Calculated properties

* cesium palladium fluoride (Cs₂PdF₆) (space group No. 164), at 5 GPa: PET-MAD-S 1.6 (machine-learned potential) volume 16.2 Å³ per atom [observed: Cs2PdF6 (Fm-3m) at ambient pressure: volume 20.25 Å³/atom (diffraction)]
* BiTeF (space group No. 186), +2% biaxial strain in (0001), no Poisson relaxation: GGA-PBEsol calculated smallest direct gap 1.346 eV
* InSbS (space group No. 11): GGA-PBEsol lowest optical phonon at the zone centre (negative if imaginary) 40.80 cm⁻¹, mean lattice thermal conductivity at 300 K 3.192 W/(m K), mean lattice thermal conductivity at 300 K with a single isotope of each element 3.207 W/(m K)
* MgBiS2Br (space group C2/m): MS-B86bl energy of formation -0.87 eV per atom
* lead mercury sulfide (Pb₂HgS₃) (space group No. 12): GGA-PBEsol (remark: doubtful: the gap is so narrow that the bands may be crossed or inverted) calculated smallest direct gap 1.011 eV
* intermetallic SrAlZn₂Ga (space group No. 44): r²SCAN volume 20.2 Å³ per atom
* 3R-WS2 (space group R3m): rev-vdW-DF2 lowest optical phonon at the zone centre (negative if imaginary) 290.9 cm⁻¹, mean lattice thermal conductivity at 300 K 120.3 W/(m K), lattice thermal conductivity across the c axis at 300 K 179.0 W/(m K), lattice thermal conductivity along the c axis at 300 K 3.071 W/(m K), mean lattice thermal conductivity at 300 K with a single isotope of each element 165.6 W/(m K) [observed: WS2 (P63/mmc): thermal conductivity 53 W/(m K) (bilayer), thermal conductivity 124 W/(m K) (in the basal plane, 295 K), thermal conductivity 2.9 W/(m K) (along c, 295 K, frequency-domain thermoreflectance)]
* intermetallic Sc₄HfZrCo₆ (space group No. 139): MACE-MPA-0 (machine-learned potential) transverse speed of sound in a polycrystal 2.865 km/s, elastic Debye temperature 381.4 K
* copper(I) tetrachloroaluminate (space group No. 82): r²SCAN density 2.585 g/cm³, mean distance to the nearest neighbour 2.183 Å, lattice constant a 5.455 Å, lattice constant c 10.03 Å, mean distance from the Al site to its 4 nearest neighbours 2.155 Å
* hafnium thorium chloride (HfThCl₈) (space group No. 119), (110) biaxial strain, ε = +1.5%: HSE06 calculated smallest direct gap 4.715 eV
* indium aluminum nitride (InAl₂N₃) (space group No. 36): PET-OMAD-S (machine-learned potential) (remark: without LO-TO splitting) top optical phonon 709 cm⁻¹
* intermetallic Ta₅Ag (space group No. 10): GGA-PBEsol volume 17.5 Å³ per atom